{"formula": "chalcopyrite CuGaSe2", "case": "+2.4% biaxial strain in the (001) plane", "measured": "unstrained CuGaSe2 (I-42d): volume = 21.76 Å³/atom (293 K, diffraction)", "xc": "MACE-MPA-0 (machine-learned potential)", "atomic volume [Å³/atom]": 23}
{"formula": "tetragonal Re4Ag", "sg": "No. 139", "xc": "GGA-PBEsol", "DOS near E_F (about ±0.2 eV) [states/eV per atom]": 1.005}
{"formula": "cubic K2AuPCl6", "sg": "No. 225", "xc": "r²SCAN", "E_form [eV/atom]": -1.1}
{"formula": "WZrS4", "case": "sheet", "xc": "GGA-PBEsol", "remark": "doubtful: it includes the strain energy of another functional's geometry", "E_form [eV/atom]": -1.0}
{"formula": "hexagonal SnSSe", "sg": "No. 186", "measured": "SnSSe (alloy, P-3m1): band gap = 1.59 eV (nanostructure, diffuse reflectance)", "xc": "r²SCAN+D3(BJ)", "theoretical band-gap energy [eV]": 0.8}
{"formula": "α′-CoFe", "case": "at 10 GPa", "measured": "CoFe (CuZn type, Pm-3m) at ambient pressure: saturation moment per atom = 2.35 μB (0 K, ordered state)", "xc": "GGA-PBE", "magnetic moment [μ_B/atom]": 2.2}
{"formula": "ScGaN2", "sg": "C2/m", "case": "+3% biaxial strain in the (001) plane", "xc": "PET-MAD-S 1.6 (machine-learned potential)", "E_strained − E_unstrained [meV/atom]": 21.73, "average in-plane normal stress (+ tensile, − compressive) [GPa]": 10.36}
{"formula": "TaNbN2", "sg": "Imm2", "xc": "GGA-PBE", "atomic volume [Å³/atom]": 11}
{"formula": "KPtS6I", "sg": "P312", "xc": "GGA-PBEsol", "atomic volume [Å³/atom]": 27}
{"formula": "Sn2SbTaO6", "sg": "I4/m", "xc": "SevenNet-0 (machine-learned potential)", "atomic volume [Å³/atom]": 15}
{"formula": "hexagonal NbSiC2", "sg": "No. 186", "xc": "optB88-vdW", "E_form [eV/atom]": 0.1}
{"formula": "orthorhombic Hf2VTiN4", "sg": "No. 65", "case": "on the lattice of Hf2ZrTiN4", "xc": "DFT-LDA", "DOS near E_F (about ±0.2 eV) [states/eV per atom]": 0.444, "degree of spin polarisation around E_F [%]": -1.56, "highest spin moment of any atom [Bohr magnetons]": 1.329}
{"formula": "trigonal Co5Pt2Cu", "sg": "No. 156", "xc": "PET-OMat-S (machine-learned potential)", "arithmetic mean of the Voigt and Reuss shear moduli [GPa]": 85.00, "Young's modulus E in the Hill approximation [GPa]": 221.5, "elastic stiffness coefficient c11 [GPa]": 337.9, "elastic stiffness coefficient c12 [GPa]": 140.5, "elastic stiffness coefficient c13 [GPa]": 105.2, "elastic stiffness coefficient c33 [GPa]": 315.4}
{"formula": "cubic CaVO3", "sg": "No. 221", "case": "at 9 GPa", "xc": "r²SCAN", "remark": "doubtful", "highest spin moment of any atom [Bohr magnetons]": 0.647}
{"formula": "trigonal Zn2SSe", "sg": "No. 156", "xc": "PBE+D3", "hole effective mass (harmonic mean over directions) [m0]": 0.345}
{"formula": "cubic Sr2TiSnO6", "sg": "No. 225", "xc": "HSE", "theoretical band-gap energy [eV]": 4.8}
{"formula": "orthorhombic TaNbRu2Co2", "sg": "No. 44", "xc": "MACE-MPA-0 (machine-learned potential)", "atomic volume [Å³/atom]": 14}
{"formula": "rhombohedral In7P5As2", "sg": "No. 160", "xc": "WC", "theoretical band-gap energy [eV]": 0.0}
{"formula": "cubic BaF2", "sg": "Fm-3m", "case": "-2% biaxial strain in the (110) plane", "measured": "unstrained BaF2 (fluorite, Fm-3m): electronic permittivity = 2.17 (298 K)", "xc": "GGA-PBE", "lowest q = 0 optical phonon frequency ν_opt (minus sign if imaginary) [cm-1]": 170.2, "orientationally averaged electronic relative permittivity ε_r,∞": 2.338}
{"formula": "tetragonal Ti5C2N3", "sg": "No. 139", "case": "+1.5% uniaxial strain along [001]", "xc": "PET-OMat-S (machine-learned potential)", "atomic volume [Å³/atom]": 10}
{"formula": "SnSiO3", "sg": "P2/c", "xc": "PBEsol0", "theoretical band-gap energy [eV]": 4.1}
{"formula": "epsilon-TaN", "sg": "No. 189", "case": "+1.6% uniaxial strain along [0001], other dimensions held", "xc": "MACE-MPA-0 (machine-learned potential)", "E_strained − E_unstrained [meV/atom]": 4.303, "applied uniaxial stress (σ > 0 for tension) [GPa]": 7.454}
{"formula": "tetragonal In2PSb", "sg": "No. 115", "xc": "GGA-PBE", "lowest q = 0 optical phonon frequency ν_opt (minus sign if imaginary) [cm-1]": 48.00}
{"formula": "ZnTiO3", "sg": "C2/m", "xc": "MACE-MPA-0+D3(BJ) (machine-learned potential)", "remark": "without LO-TO splitting", "highest Γ-point phonon frequency [cm-1]": 720}